Simulation summary

Y2VBiO8 (I-4m2) was studied in DFT-r2SCAN, where its mass per unit volume equals 5.402 g cm⁻³, its average distance from each atom to its closest neighbor equals 1.922 Å, its unit cell dimension a equals 7.243 Å, its lattice constant c equals 6.630 Å and its average Bi-site bond length (4 nearest neighbors) equals 1.976 Å.
TiAgZn<sub>2</sub> (Fm-3m) was studied in DFT-r2SCAN, where its mass per unit volume equals 7.848 g cm⁻³, its average distance from each atom to its closest neighbor equals 2.700 Å, its unit cell dimension a equals 6.236 Å and its average Ti-site bond length (8 nearest neighbors) equals 2.700 Å.
AgAu<sub>2</sub>Cu<sub>9</sub> (P-3m1) was studied in DFT-r2SCAN, where its mass per unit volume equals 11.44 g cm⁻³, its average distance from each atom to its closest neighbor equals 2.622 Å, its unit cell dimension a equals 5.284 Å, its lattice constant c equals 6.448 Å and its average Ag-site bond length (12 nearest neighbors) equals 2.642 Å.
RbAuO<sub>2</sub> (Cmcm) was studied in DFT-r2SCAN, where its mass per unit volume equals 6.029 g cm⁻³, its average distance from each atom to its closest neighbor equals 2.213 Å, its unit cell dimension a equals 4.655 Å, its lattice parameter b equals 12.30 Å, its lattice constant c equals 6.048 Å and its average Rb-site bond length (6 nearest neighbors) equals 2.928 Å. In the lab, it shows a density of 6.2 g/cm³ (KCuO2 type, X-ray diffraction) and a = 4.56, b = 12.3, c = 5.96 Å (on the paper's own axes).
Within DFT-r2SCAN, PtNi<sub>2</sub>Co<sub>3</sub> (P4/mmm) is found to have a mass per unit volume of 11.57 g cm⁻³, an average distance from each atom to its closest neighbor of 2.497 Å, a unit cell dimension a of 2.562 Å, a lattice constant c of 10.70 Å and an avg. 1NN shell distance (Co site) of 2.635 Å.
Au<sub>2</sub>Br<sub>3</sub>Cl (Pm) (at 4 GPa) was studied in r2SCAN+D3(BJ), where its mass per unit volume equals 8.047 g cm⁻³, its average distance from each atom to its closest neighbor equals 2.516 Å, its shortest Br–neighbor distance in the first coordination shell equals 2.541 Å, its maximum distance from Br to its first-shell neighbors equals 2.555 Å and its relative volume change equals -17.86 %.
Within DFT-r2SCAN, SrZnSi (P63/mmc) is found to have a mass per unit volume of 4.206 g cm⁻³, an average distance from each atom to its closest neighbor of 2.760 Å, a unit cell dimension a of 4.274 Å, a lattice constant c of 9.039 Å and an average Zn-site bond length (3 nearest neighbors) of 2.467 Å. Experimentally, it has a density of 4.13 g/cm³ (Ni2In type, direct density measurement) and a = 4.3, c = 9.02 Å (Ni2In type, X-ray diffraction).
Within DFT-PBEsol, CoMn2Ni (P4/mmm) (remark: not the ground state) is found to have a mass per unit volume of 9.193 g cm⁻³, an average distance from each atom to its closest neighbor of 2.419 Å, a unit cell dimension a of 3.421 Å, a lattice constant c of 3.511 Å and an average Mn-site bond length (12 nearest neighbors) of 2.440 Å.
Within DFT-HSE06, Na<sub>3</sub>LiTe<sub>2</sub> (P-4m2) is found to have a mass per unit volume of 3.040 g cm⁻³, an average distance from each atom to its closest neighbor of 3.069 Å, a unit cell dimension a of 5.037 Å, a lattice constant c of 7.129 Å and an average Te-site bond length (8 nearest neighbors) of 3.086 Å.
RhPdAg4 (Pmmm) was studied in DFT-r2SCAN, where its mass per unit volume equals 10.93 g cm⁻³, its average distance from each atom to its closest neighbor equals 2.789 Å, its unit cell dimension a equals 2.789 Å, its lattice parameter b equals 4.093 Å, its lattice constant c equals 8.530 Å and its average Rh-site bond length (12 nearest neighbors) equals 2.838 Å.
Nb<sub>5</sub>W (C2/m) was studied in DFT-r2SCAN, where its mass per unit volume equals 10.20 g cm⁻³, its average distance from each atom to its closest neighbor equals 2.808 Å, its unit cell dimension a equals 10.40 Å, its lattice parameter b equals 3.266 Å, its lattice constant c equals 6.566 Å and its β (conventional cell) equals 108.7 degrees.
Within DFT-HSE06, NaAgIn2S4 (I-4) (remark: doubtful: two programs disagree under PBEsol) is found to have a mass per unit volume of 3.930 g cm⁻³.
Within DFT-r2SCAN, RuPt<sub>2</sub> (P-3m1) is found to have a mass per unit volume of 18.45 g cm⁻³, an average distance from each atom to its closest neighbor of 2.700 Å, a unit cell dimension a of 2.752 Å, a lattice constant c of 6.740 Å and an average Ru-site bond length (12 nearest neighbors) of 2.726 Å.
CaZn4Se5 (I-4m2) was studied in DFT-HSE06, where its mass per unit volume equals 4.576 g cm⁻³, its average distance from each atom to its closest neighbor equals 2.515 Å, its unit cell dimension a equals 4.114 Å, its lattice constant c equals 29.87 Å and its average Ca-site bond length (4 nearest neighbors) equals 2.797 Å.
Rb<sub>3</sub>Cr<sub>3</sub>TeS<sub>5</sub> (Cm) was studied in DFT-HSE06, where its mass per unit volume equals 4.188 g cm⁻³, its average distance from each atom to its closest neighbor equals 2.660 Å, its unit cell dimension a equals 6.486 Å, its lattice parameter b equals 11.23 Å, its lattice constant c equals 7.921 Å and its β (conventional cell) equals 105.8 degrees.
SrAuZn<sub>2</sub>Ge (I4mm) was studied in DFT-r2SCAN, where its mass per unit volume equals 7.914 g cm⁻³, its average distance from each atom to its closest neighbor equals 2.725 Å, its unit cell dimension a equals 4.304 Å, its lattice constant c equals 11.06 Å and its average Sr-site bond length (16 nearest neighbors) equals 3.408 Å.
SrZn2TeO6 (R-3) was studied in DFT-r2SCAN, where its mass per unit volume equals 5.330 g cm⁻³, its average distance from each atom to its closest neighbor equals 2.009 Å, its unit cell dimension a equals 5.272 Å, its lattice constant c equals 17.16 Å and its average Zn-site bond length (6 nearest neighbors) equals 2.153 Å.
Mg<sub>3</sub>HgRhNi (C2) was studied in DFT-PBEsol, where its mass per unit volume equals 6.853 g cm⁻³, its average distance from each atom to its closest neighbor equals 2.616 Å, its unit cell dimension a equals 5.501 Å, its lattice parameter b equals 8.556 Å, its lattice constant c equals 5.141 Å and its β (conventional cell) equals 119.4 degrees.
Within DFT-r2SCAN, LuPd<sub>2</sub>Ga<sub>2</sub> (I4/mmm) is found to have a mass per unit volume of 9.903 g cm⁻³, an average distance from each atom to its closest neighbor of 2.600 Å, a unit cell dimension a of 4.096 Å, a lattice constant c of 10.54 Å and an average Ga-site bond length (5 nearest neighbors) of 2.479 Å.
WGeSi (F222) was studied in DFT-r2SCAN, where its mass per unit volume equals 11.08 g cm⁻³, its average distance from each atom to its closest neighbor equals 2.625 Å, its unit cell dimension a equals 4.661 Å, its lattice parameter b equals 8.102 Å, its lattice constant c equals 9.038 Å and its average W-site bond length (10 nearest neighbors) equals 2.672 Å.
Mo3Se3S2Te (P1) was studied in r2SCAN+rVV10, where its mass per unit volume equals 6.240 g cm⁻³, its average distance from each atom to its closest neighbor equals 2.436 Å, its unit cell dimension a equals 5.944 Å, its lattice parameter b equals 5.961 Å, its lattice constant c equals 7.038 Å and its average Mo-site bond length (6 nearest neighbors) equals 2.565 Å.
Within DFT-r2SCAN, Hf2ZrNbN4 (Pmmm) is found to have a mass per unit volume of 10.83 g cm⁻³, an average distance from each atom to its closest neighbor of 2.243 Å, a unit cell dimension a of 3.186 Å, a lattice parameter b of 4.508 Å, a lattice constant c of 6.374 Å and an average Nb-site bond length (6 nearest neighbors) of 2.254 Å.
Within DFT-PBEsol, CaYC<sub>4</sub> (Cmmm) is found to have a mass per unit volume of 3.486 g cm⁻³, an average distance from each atom to its closest neighbor of 1.676 Å, a unit cell dimension a of 5.213 Å, a lattice parameter b of 6.214 Å, a lattice constant c of 5.207 Å and an average Ca-site bond length (10 nearest neighbors) of 2.640 Å.
TaCu<sub>2</sub>Al<sub>3</sub> (P4/mmm) was studied in DFT-r2SCAN, where its mass per unit volume equals 7.647 g cm⁻³, its average distance from each atom to its closest neighbor equals 2.602 Å, its unit cell dimension a equals 2.882 Å, its lattice constant c equals 10.17 Å and its avg. 1NN shell distance (Al site) equals 2.766 Å.
Within DFT-r2SCAN, LiNbO3 (P-1) is found to have a mass per unit volume of 3.990 g cm⁻³, an average distance from each atom to its closest neighbor of 1.944 Å, a unit cell dimension a of 5.077 Å, a lattice parameter b of 5.169 Å, a lattice constant c of 5.314 Å and a mean Nb–neighbor distance (6 nearest neighbors) of 1.997 Å. In experiments on LiNbO3 (trigonal, R3c), the density is 4.64 g/cm³ (X-ray density).
HfZr<sub>2</sub>GeO<sub>8</sub> (C2/m) was studied in DFT-r2SCAN, where its mass per unit volume equals 6.554 g cm⁻³, its average distance from each atom to its closest neighbor equals 1.979 Å, its unit cell dimension a equals 9.434 Å, its lattice parameter b equals 6.328 Å, its lattice constant c equals 4.766 Å and its β (conventional cell) equals 90.38 degrees.
Zr3AlC2 MAX phase (P63/mmc) was studied in DFT-r2SCAN, where its mass per unit volume equals 5.614 g cm⁻³, its average distance from each atom to its closest neighbor equals 2.417 Å, its unit cell dimension a equals 3.335 Å, its lattice constant c equals 19.94 Å and its avg. 1NN shell distance (Zr site) equals 2.325 Å. Experiment gives it a density of 5.77 g/cm³ (theoretical density from lattice parameters) and a = 3.333, c = 19.951 Å (XRD).
Within DFT-PBEsol, In6P3SbAs2 (C2/m) is found to have a mass per unit volume of 6.553 g cm⁻³, an average distance from each atom to its closest neighbor of 2.726 Å, a unit cell dimension a of 6.793 Å, a lattice parameter b of 11.79 Å, a lattice constant c of 7.040 Å and a β (conventional cell) of 108.8 degrees.
Within DFT-r2SCAN, Heusler MnPd<sub>2</sub>In (+1.5% biaxial strain in the (001) plane) is found to have a mass per unit volume of 9.769 g cm⁻³, an average distance from each atom to its closest neighbor of 2.765 Å, a shortest Pd–neighbor distance in the first coordination shell of 2.765 Å, a maximum distance from Pd to its first-shell neighbors of 2.765 Å and a lattice strain perpendicular to the (001) planes of -2.590 %.
Within DFT-r2SCAN, CuAlTe<sub>2</sub> (P-4m2) is found to have a mass per unit volume of 5.245 g cm⁻³, an average distance from each atom to its closest neighbor of 2.591 Å, a unit cell dimension a of 4.247 Å, a lattice constant c of 6.068 Å and an average Te-site bond length (4 nearest neighbors) of 2.610 Å. When CuAlTe2 (chalcopyrite, I-42d) is measured, the density is 5.5 g/cm³.
Ga4NAs3 (Amm2) was studied in DFT-r2SCAN, where its mass per unit volume equals 5.478 g cm⁻³, its average distance from each atom to its closest neighbor equals 2.213 Å, its unit cell dimension a equals 3.813 Å, its lattice parameter b equals 7.642 Å, its lattice constant c equals 10.77 Å and its avg. 1NN shell distance (Ga site) equals 2.237 Å.
La<sub>2</sub>CdSi (Pmmm) was studied in DFT-r2SCAN, where its mass per unit volume equals 6.274 g cm⁻³, its average distance from each atom to its closest neighbor equals 3.255 Å, its unit cell dimension a equals 3.638 Å, its lattice parameter b equals 4.073 Å, its lattice constant c equals 7.472 Å and its average Cd-site bond length (14 nearest neighbors) equals 3.595 Å.